Simulation summary

We ran HSE12s on Co1 Ge6 Ni1 Pd1 Pt3 in Pm and found that its theoretical bandgap energy is 0.00 eV.
We ran HSE06 on O4 Si1 Sn1 in I-4m2 and found that its average volume per atom is 11.0 Å^3/atom.
When K2ScInO4 in P-6m2 (2 + 2 superlattice) is calculated with HSE06, the theoretical bandgap energy is 4.02 eV.
We ran MACE-MPA-0+D3(BJ) (machine-learned potential) on LN-type ZnTiO3 and found that its average volume per atom is 10.4 Å^3/atom.
We ran HSE06 on Hf1 O4 Zr1 in P21 (4/4 superlattice) and found that its average volume per atom is 11.2 Å^3/atom.
We ran rev-vdW-DF2 on SnPtSSe3 in Cm and found that its electron effective mass is 0.41 mₑ.
Experimentally, ScN (Fm-3m) has a volume of 10.94 Å³/atom (diffraction). When zinc-blende ScN in F-43m is calculated with SevenNet-0 (machine-learned potential), the average volume per atom is 14.7 Å^3/atom.
We ran PET-MAD-S 1.6 (machine-learned potential) on Ga1 In3 Pd1 Pt1 in Cmme (1/1 superlattice) and found that its elastic-constant Debye temperature T_D is 169.0 K.